The (010) surface of Cs2KRbS6 (Cm) (11.4 Å film) was studied in HSE06@PBE, where its electron affinity equals 2.61 eV.

Within DFT-PBE, ZnCd2SSe2 (100) (I-4m2) (8.4 Å thick) is found to have an electron affinity of 4.25 eV.

Within r2SCAN+D3(BJ), rock-salt NaH (110) (8.5 Å thick) is found to have an electron affinity of 0.99 eV.

Within DFT-PBEsol, Ge2STe (010) (Cm) (6.0 Å thick) is found to have an electron affinity of 4.18 eV.

Pb6S3Se2Te (100) (C2/m) (12.8 Å thick) was studied in DFT-PBE, where its electron affinity equals 3.51 eV.

Within DFT-PBEsol, a (100)-cut slab of CsHF2 (around 9 Å in thickness, indices relative to the ordered structure's axes) is found to have an electron affinity of 1.09 eV.

Within DFT (r2SCAN), LiH (001) (Fm-3m) (16.1 Å thick) is found to have an electron affinity of 1.41 eV.

Within PBE+D3(BJ), a two-dimensional crystal of SnTiHf2S8 (Cm) (1 layer thick) is found to have an electron affinity of 5.65 eV.

Within DFT (LDA), SnNaP (11-20) (P6_3mc) (3.8 Å thick) is found to have an electron affinity of 3.34 eV.

A two-dimensional crystal of alpha-SnSe (1 layer thick) was studied in DFT (LDA), where its electron affinity equals 3.74 eV. Measurements on SnSe (orthorhombic (GeS-type, Pnma)) find an electron affinity of 4.03 eV ((100) face, photoemission plus optical absorption).

Within DFT-PBEsol, the (010) surface of Ta2O5 (Cmmm) (13.0 Å film) is found to have an electron affinity of 4.72 eV. In the lab, Ta2O5 (phase not stated) shows an electron affinity of 3.3 eV.

CuPt-ordered In2PAs (11-20) (4.2 Å thick) was studied in DFT (r2SCAN), where its electron affinity equals 3.49 eV.